Relaxed structures from a DFT study of ZnTe (F-43m) with Br on 6.25% of the Te sites (1.1×10²¹ cm⁻³); periodic array of neutral dopants, at the undoped r2SCAN+rVV10 lattice

They can include metastable forms, forms that only their symmetry keeps from distorting, and reference structures, such as a clean host or a free molecule. Many lattices were held, and may come from another functional.

A doped cell (Zn16Te15Br), relaxed in r2SCAN on the undoped crystal's lattice:
{"group": "I-43m", "cell": {"a": 12.163}, "sites": [["Br", "2a", 0, 0, 0], ["Te", "6b", 0, 0, 0.5], ["Te", "24g", 0.0012, 0.2497, 0.2497], ["Zn", "8c", 0.1284, 0.1284, 0.8716], ["Zn", "24g", 0.1239, 0.3751, 0.6249]]}
